[HSE06] SnMgTe2 in P3m1: calculated band gap = 0.32 eV
[DD-PBE0] TiGeN2O in Cc: calculated band gap = 4.43 eV
[WC] Ru2Rh in No. 139: calculated band gap = 0.00 eV
[DD-RSH-CAM] SrIn2O4 in No. 5: calculated band gap = 3.93 eV; vs experimental value: SrIn2O4 (tunnel structure, Pnma): band gap 3.6 eV
[B1WC] Mg3ZnO4 in P4/mmm, -1.5% uniaxial strain along [100]: calculated band gap = 4.20 eV
[PBEsol] Ti2Ge3C5 in No. 160: calculated band gap = 0.80 eV
[PBEsol] YCuSe2 in No. 12, using the ScCuSe2 cell parameters: calculated band gap = 0.42 eV
[HSE06] CaGa2 in No. 194: calculated band gap = 0.00 eV
[r2SCAN0] MgS2 in No. 205: calculated band gap = 4.63 eV
[PBEsol] La2Pd2GeAs in No. 187, external pressure of 4 GPa: calculated band gap = 0.00 eV
[WC] Sc2Rh2Zn in No. 71: calculated band gap = 0.00 eV
[HSE06] CuAl6 in C2/m: calculated band gap = 0.00 eV
[optB88-vdW] Ag2Zn in I4/mmm, +1.2% biaxial strain in the (100) plane: calculated band gap = 0.00 eV
[RS-DDH] Cs3TlF4 in No. 160: calculated band gap = 6.92 eV
[HSEsol] Cs3O4F in No. 139: calculated band gap = 0.00 eV
[r2SCAN+SOC] Sr2MgIn3 in No. 8: calculated band gap = 0.00 eV
[AM05] Ti2NbAl2 in No. 38: calculated band gap = 0.00 eV
[HSE06+D3(BJ)] Bi2SeSTe in Cm: calculated band gap = 1.35 eV
[HISS] In4NPAs2 in No. 160, uniaxial strain ε = +1% along [1-100]: calculated band gap = 0.00 eV
[BEEF-vdW] WV2Ru5 in No. 42: calculated band gap = 0.00 eV
[HSE06] PtGe2 in No. 58, (001) biaxial strain, ε = +1%: calculated band gap = 0.00 eV; vs experimental value: unstrained PtGe2 (Pnnm): band gap 0 eV (metallic, no gap)
[sX-LDA] wurtzite GaP, (11-20) biaxial strain, ε = +1.5%: calculated band gap = 1.63 eV; vs experimental value: GaP (P63mc): band gap 2.19 eV (nanostructure, film, 10 K, photoluminescence excitation)
[optB88-vdW] Li2LaRhO4 in P2/m: calculated band gap = 1.05 eV
[MS-PBEl] AuGaSTe in I212121, on the lattice of AgGaSTe: calculated band gap = 0.00 eV
[HSEsol] CaInAl in No. 189: calculated band gap = 0.00 eV
[HISS] Pt2CoAl3 in No. 123, uniaxial strain ε = +1.5% along [110]: calculated band gap = 0.00 eV
[TASK] PbSi2 in No. 10: calculated band gap = 0.00 eV
[HISS+SOC] ordered Si0.5Ge0.5S2 in No. 88: calculated band gap = 2.74 eV
[r2SCAN] CdTiRuIr in Imm2: calculated band gap = 0.00 eV
[PBEsol] V6RuMo in Amm2: calculated band gap = 0.00 eV
[HSE12] Ni3AgAu2In6 in No. 148: calculated band gap = 0.00 eV
[HSE06] ordered Cd0.2Zn0.8Se0.6Te0.4 in No. 160: calculated band gap = 0.87 eV